Computed values

- tetragonal SnGaAg (No. 107), +1% biaxial strain parallel to (001): PBEsol unit cell dimension a 3.164 Å, c-axis lattice parameter 12.07 Å, ρ 8.143 g/cc, average distance from each atom to its closest neighbor 2.886 Å, minimum first-shell coordination distance d<sub>min</sub> of Ga 2.794 Å, longest Ga–X distance (X = first-shell neighbor) 3.179 Å
- orthorhombic BC<sub>2</sub>As (No. 25), +1% biaxial strain parallel to (100): PBEsol near-Fermi-level density of states (DOS, window half-width ≈ 0.2 eV) 0.025 states/eV per atom, strain-induced change in total energy 3.545 meV per atom, mean biaxial stress (tension positive) 6.148 GPa
- rutile SnO<sub>2</sub>: HSEsol calculated VBM–CBM gap 2.6 eV [lab value: band gap = 3.5 eV (approximate)]
- cubic MgCl<sub>2</sub> (No. 225): GW (G₀W₀@PBE) calculated VBM–CBM gap 5.5 eV [lab value: MgCl2 (R-3m): band gap = 7.5 eV (estimated from Cl K X-ray emission and absorption spectra)]
- orthorhombic Ni<sub>5</sub>FeMn<sub>2</sub> (No. 47): PET-OMat-S (machine-learned potential) (remark: without LO-TO splitting) highest-frequency Γ mode without LO–TO splitting 291 cm⁻¹
- B3 AlP, +3.38% [110]/[001] shear strain: RPBE (remark: without LO-TO splitting) highest-frequency Γ mode without LO–TO splitting 426 cm⁻¹ [lab value: unstrained AlP (zincblende, F-43m): zone-centre TO phonon = 54.5 meV, or 440 cm⁻¹]
- rhombohedral ordered Ga<sub>1.5</sub>Al<sub>0.5</sub>O<sub>3</sub> (No. 146): rSCAN calculated VBM–CBM gap 4.1 eV [lab value: Ga1.5Al0.5O3 (alloy, monoclinic beta, C2/m): band gap = 5.15 eV (film, XPS energy loss onset)]
- tetragonal W<sub>2</sub>SiC (No. 123), cell parameters taken from Ta<sub>2</sub>SiC: r2SCAN Debye temperature derived from elastic moduli 332.6 K
- monoclinic NiHfGe<sub>2</sub>Si<sub>2</sub> (No. 5), at p = 5 GPa: PET-OMat-S (machine-learned potential) mean atomic volume 15 Å3/atom
- cubic BaTiO3 (Pm-3m), -0.75% biaxial strain in the (001) plane: r2SCAN electron band mass 0.61 m0 [lab value: unstrained BaTiO3 (P4mm): electron mass = 6.5 m_e]
- CrTaO4 (I41md), +1.6% biaxial strain in the (110) plane: PBEsol harmonic mean of the directional hole effective masses 1.889 m0, largest local spin magnetic moment μ<sub>spin</sub> 2.760 Bohr magnetons, strain-induced change in total energy 4.698 meV per atom, mean biaxial stress (tension positive) 4.588 GPa
- trigonal ordered SnS<sub>1.5</sub>Se<sub>0.5</sub> (No. 156): MACE-MPA-0+D3(BJ) (machine-learned potential) mean atomic volume 23 Å3/atom
- orthorhombic ordered PbZr<sub>0.5</sub>Ti<sub>0.5</sub>O<sub>3</sub> (No. 25), under uniaxial strain of +1.5% in the [100] direction, other dimensions fixed: PBEsol (remark: doubtful) harmonic mean of the directional hole effective masses 0.528 m0
- tetragonal ordered Hf<sub>0.5</sub>Zr<sub>0.5</sub>B (No. 123): PBE ρ 8.380 g/cc, average distance from each atom to its closest neighbor 2.434 Å, unit cell dimension a 3.444 Å, c-axis lattice parameter 4.867 Å, mean distance d<sub>avg</sub> of the 6 nearest atoms from the B site 2.435 Å
- cubic In<sub>2</sub>PdLi (No. 225): PET-OMat-S (machine-learned potential) Hill-averaged shear modulus G<sub>H</sub> 24.95 GPa, Young's modulus E in the Hill approximation 66.54 GPa, elastic stiffness constant C<sub>11</sub> 79.21 GPa, elastic stiffness constant C<sub>12</sub> 60.39 GPa, elastic stiffness constant C<sub>44</sub> 46.76 GPa, isotropic Poisson ratio (VRH) 0.334
- SrLi4CTe (R3m), at 3 GPa: r²SCANh calculated VBM–CBM gap 0.6 eV
- hexagonal ReSSe (No. 187): PBE+D3(BJ) (remark: without LO-TO splitting) highest-frequency Γ mode without LO–TO splitting 343 cm⁻¹
- cubic In<sub>3</sub>SrNaP<sub>4</sub> (No. 215): MACE-MPA-0 (machine-learned potential) longitudinal acoustic velocity (polycrystalline average) 4.017 km/s, shear sound speed (polycrystalline) 1.662 km/s, Debye temperature derived from elastic moduli 183.6 K
- β-GaN, cell parameters taken from AlN: PET-OMat-S (machine-learned potential) (remark: without LO-TO splitting) highest-frequency Γ mode without LO–TO splitting 593 cm⁻¹ [lab value: unstrained GaN (F-43m): highest zone-centre phonon = 552 cm⁻¹]
- GeC (Fm-3m), on the lattice of SiC: r2SCAN near-Fermi-level density of states (DOS, window half-width ≈ 0.2 eV) 0.216 states/eV per atom, average electron speed at the Fermi level 6.792 10⁵ m/s
- thortveitite-type Mg<sub>2</sub>As<sub>2</sub>O<sub>7</sub>: GW (G₀W₀@PBEsol) calculated lowest direct bandgap 5.855 eV
- LaPbAlZrO6 (F-43m): r2SCAN calculated VBM–CBM gap 3.6 eV
- NaAs (F-43m): PET-OMat-S (machine-learned potential) (remark: doubtful: the cell is unstable against strain in DFT) bulk elastic modulus 10 GPa
- delafossite CuAlO2 (R-3m), +0.8% biaxial strain in the (0001) plane: PBEsol unit cell dimension a 2.874 Å, c-axis lattice parameter 16.88 Å, ρ 5.056 g/cc, average distance from each atom to its closest neighbor 1.870 Å, minimum first-shell coordination distance d<sub>min</sub> of Al 1.916 Å, longest Al–X distance (X = first-shell neighbor) 1.916 Å [lab value: unstrained CuAlO2 (delafossite, R-3m): density = 5.06 g/cm³; unstrained CuAlO2 (rhombohedral, R-3m): a = 2.864, c = 16.95 Å]